Calculated properties

When YHCl2 (P63/mmc) is calculated with HSE06+D3(BJ), the effective mass of electrons is 0.78 mₑ.

We ran PBEsol on Ti5MnRh4 (P4/mmm) and found that its bulk modulus B is 207 GPa.

We ran HISS on monoclinic WO3 (P21/c) ([010]–[001] shear strain: +4.5%) and found that its theoretical VBM–CBM gap is 3.5 eV. Experimentally, unstrained WO3 (P21/c) has a band gap of 2.76 eV.

We ran MACE-MPA-0+D3(BJ) (machine-learned potential) on Sr3HfZrO7 (I4mm) and found that its heat of formation is -3.4 eV per atom.

When Rb2I3BrF2 (Amm2) (Amm2-type order, 0% pairs of dissimilar atoms) is calculated with PBEsol, the heat of formation is -1.5 eV per atom.

When HfV5 (Cmmm) is calculated with MACE-MPA-0 (machine-learned potential), the heat of formation is 0.1 eV per atom.

When CeVO4 (I41/a) is calculated with PBEsol, the ρ_calc is 5.677 g cm⁻³, the average nearest-neighbor distance is 1.851 Å, the lattice parameter a is 5.113 Å, the unit-cell edge length c is 11.41 Å and the average distance from the V site to its 4 nearest neighbors is 1.741 Å. In the lab, it shows a = 5.165, c = 11.848 Å (scheelite, high-pressure form). In the lab, CeVO4 (kusuite, tetragonal, I41/amd) shows a density of 4.76 g/cm³.

We ran PBEsol on KBaAs (F-43m) (with the lattice vectors of KBaSb) and found that its theoretical VBM–CBM gap is 0.6 eV.

When GeIn2S2Te2 (Pmm2) (at 0.5 GPa) is calculated with HSE06, the V/N is 26 Å3/atom.

When Zr4SnC2Sb (P-6m2) is calculated with PET-OMat-S (machine-learned potential) (remark: without LO-TO splitting), the ω_max(Γ) is 542 cm^-1.

We ran PBEsol on Ti5C2N3 (Immm) and found that its θD^el is 973.7 K.

When Ir2NiSn (P4/mmm) is calculated with HISS, the V/N is 14 Å3/atom.

We ran HSE06+D3 on Xe (P63/mmc) and found that its lattice parameter a is 4.674 Å, its unit-cell edge length c is 7.634 Å, its ρ_calc is 3.019 g cm⁻³, its average nearest-neighbor distance is 4.674 Å and its minimum pair distance r_min around Xe sites is 4.674 Å. Measurements on Xe (P63/mmc) find a = 4.34 Å (film, 26 K). Measurements on Xe (fcc, Fm-3m) find a density of 3.77 g/cm³.

We ran PBEsol on β-MgMoO4 (C2/m) (-1.5% biaxial strain in the (001) plane) and found that its E_strained − E_unstrained is 3.632 meV atom⁻¹ and its ⟨σ∥⟩ (tension positive) is -2.618 GPa.

When TiNbCo4 (F-43m) is calculated with MACE-MPA-0 (machine-learned potential), the V/N is 13 Å3/atom.

When Zr2WAl (P4/mmm) (with the lattice vectors of Ti2WAl) is calculated with r2SCAN, the average DOS within approximately ±0.2 eV of the Fermi level is 0.529 states/eV per atom, the ⟨vF⟩ is 4.868 10⁵ m/s, the GH is 85.01 GPa, the Hill Young's modulus EH is 228.2 GPa, the single-crystal elastic constant C11 is 335.4 GPa and the single-crystal elastic constant C12 is 217.7 GPa.

When SrMg3PbN4 (P-1) (P1 order with 27% unlike pairs) is calculated with PBEsol (remark: doubtful: it relaxed to a cell whose proportions differ from the given one's by over 8%), the V/N is 14 Å3/atom.

We ran PET-MAD-S 1.6 (machine-learned potential) on Pt2Cd2SeTe3 (I4/mmm) and found that its heat of formation is -0.1 eV per atom.

When W2Ru (P-3m1) is calculated with r²SCAN+rVV10, the V/N is 15 Å3/atom.

When A15 V3Pt (Pm-3n) (at 1.5 GPa) is calculated with r2SCAN, the average DOS within approximately ±0.2 eV of the Fermi level is 1.366 states/eV per atom.

We ran rVV10 on C2H3As (Cmc21) and found that its V/N is 14 Å3/atom.

When GaAl5SbAs5 (Pmm2) ([100]–[010] shear strain: +4.5%) is calculated with PBEsol, the hole effective mass (harmonic mean over directions) is 0.206 mₑ, the E_strained − E_unstrained is 3.979 meV atom⁻¹ and the τ is 1.187 GPa.

We ran r2SCAN on InGaZnO4 (R3m) (ε_biax = +1.5% in the (11-20) plane) and found that its theoretical VBM–CBM gap is 1.6 eV. Experimentally, unstrained InGaZnO4 (phase not stated) has a band gap of 3.4 eV.

When Pd3In (Pm-3m) (+2.4% biaxial strain in the (110) plane) is calculated with LDA, the V/N is 16 Å3/atom.

When ScInTeS5 (P1) is calculated with r2SCAN, the theoretical minimum direct energy gap is 1.960 eV.

When MnFeCoNi5 (Amm2) is calculated with MACE-MPA-0 (machine-learned potential), the V/N is 11 Å3/atom.

We ran WC on hcp Zr and found that its theoretical VBM–CBM gap is 0.0 eV. In the lab, it shows a band gap of 0 eV (hexagonal, a metal, no gap).

We ran LDA on HfMnPd6 (P4/mmm) and found that its heat of formation is -0.5 eV per atom.

We ran MACE-MPA-0 (machine-learned potential) on KNa2AgO2 (I4/mmm) and found that its V/N is 18 Å3/atom.

We ran OFR2 on Zr3W2 (I4/mmm) (uniaxial strain ∥ [001]: -1.6%) and found that its V/N is 19 Å3/atom.

We ran PET-MAD-S 1.6 (machine-learned potential) on PbSi5C3Ge3 (P3m1) and found that its V/N is 16 Å3/atom.

We ran HSEsol on Au4Mg3 (Immm) and found that its theoretical VBM–CBM gap is 0.0 eV.